Computed values

With r²SCAN, we obtain for tetragonal TlCaN (P4/nmm) a crystallographic density D_x of 7.400 g/cm3, a mean nearest-neighbor separation of 2.227 Å, an a of 3.692 Å, a c of 8.512 Å and an average first-shell bond length around the Tl site of 2.164 Å. Calculations on tetragonal ZnLiCsTe2 (I-4m2) with HLE17 yield a hole effective mass (harmonic mean over directions) of 0.684 m₀. Calculations on orthorhombic PdNi5Hf3Mg3 (Cmm2) with PBEsol yield an average volume per atom of 15 Å3/atom. With LDA, we obtain for Heusler SnFe2Ti a lowest Γ-point phonon frequency excluding acoustic modes (imaginary reported as negative) of 238.5 1/cm. Calculations on orthorhombic NbZr2Sb (Ama2) with SevenNet-0 (machine-learned potential) yield a formation energy of -0.3 eV atom⁻¹. With HSE06+D3, we obtain for tetragonal BCl (P42/nmc) an average volume per atom of 24 Å3/atom. In the lab, it shows a volume of 22.29 Å³/atom (diffraction). Calculations on tetragonal BiMgBaF (P4/nmm) with PBEsol yield an elastic tensor component C33 of 45.13 GPa, an elastic tensor component C44 of 28.67 GPa, a Poisson's ratio from the Hill-averaged bulk and shear moduli of 0.251, an isotropic aggregate V_P of 3.378 km/s, a v_t (polycrystal) of 1.948 km/s and a θ_D from elastic constants of 217.1 K. With HSE06, we obtain for rhombohedral NiRhSi4 (R-3m) an average volume per atom of 14 Å3/atom. Calculations on monoclinic InGa2B2P5 (Cm) with MACE-MPA-0 (machine-learned potential) yield an average volume per atom of 18 Å3/atom. With revTPSS, we obtain for hexagonal NbHfP (P-62m) an average volume per atom of 16 Å3/atom. Calculations on tetragonal BaSe2S (P-421m) with PET-OMat-S (machine-learned potential) yield a lowest Γ-point phonon frequency excluding acoustic modes (imaginary reported as negative) of 52.94 1/cm. Calculations on monoclinic NbLuSe4 (C2/c) with PBEsol yield a lowest Γ-point phonon frequency excluding acoustic modes (imaginary reported as negative) of 41.76 1/cm. Calculations on monoclinic lutetia (Lu2O3) (C2/m) with PBEsol yield an average volume per atom of 13 Å3/atom. As measured, Lu2O3 (I213) has a volume of 14.02 Å³/atom (diffraction). With PET-OMAD-S (machine-learned potential), we obtain for monoclinic ordered In0.25Al0.5Ga0.25As0.5Sb0.5 (Pm) a formation energy of -0.2 eV atom⁻¹. With r²SCAN, we obtain for orthorhombic PdPt3Si2 (C222) a density of states within about 0.2 eV of the Fermi energy of 0.284 states/eV per atom, a G_H of 66.84 GPa, a VRH Young's modulus of 181.6 GPa, a Poisson's ratio from the Hill-averaged bulk and shear moduli of 0.358, an isotropic aggregate V_P of 4.747 km/s and a v_t (polycrystal) of 2.230 km/s. Calculations on titanite-type CaGe2O5 (C2/c) ((001) biaxial strain, ε = -1%) with r²SCAN yield a d_max from Ca to its first coordination shell of 2.509 Å and a perpendicular strain ε_⊥ along the (001) normal of 0.634 %. With SevenNet-l3i5 (machine-learned potential), we obtain for trigonal Hg5CdTe6 (P31m) a bulk elastic modulus of 34 GPa. Calculations on orthorhombic VSnGe2 (Pmc21) (keeping the SnSiGe2 lattice) with PBEsol yield a mean nearest-neighbor separation of 2.602 Å and an average of the 4 shortest interatomic distances from the V site of 2.629 Å. Calculations on orthorhombic WVCN (Amm2) (keeping the NbWCN lattice) with PBEsol yield a density of states within about 0.2 eV of the Fermi energy of 0.159 states/eV per atom. With HISS, we obtain for trigonal ScLiSTe (P3m1) an average volume per atom of 24 Å3/atom. With r2SCAN+D3(BJ), we obtain for trigonal ReWS3Se (P3m1) a lowest Γ-point phonon frequency excluding acoustic modes (imaginary reported as negative) of 24.16 1/cm. With vdW-DF2, we obtain for Rb2NaInCl4 (P2/m) a calculated electronic band gap of 3.1 eV. Calculations on tetragonal CuNiRuTa (I-4m2) with r²SCAN yield a density of states within about 0.2 eV of the Fermi energy of 0.530 states/eV per atom, an average electron speed at the Fermi level of 4.363 10⁵ m/s, a direction-averaged Drude plasma frequency of 4.836 eV, an intraband plasma frequency ω_p (E ∥ ab) of 4.241 eV, a bare c-axis plasma frequency ω_p,c of 5.847 eV and a (ρλ)_avg over directions of 10.45 10⁻¹⁶ Ω m². Calculations on HfZrTa2Si2 (Fmm2) with PBEsol yield an average volume per atom of 17 Å3/atom.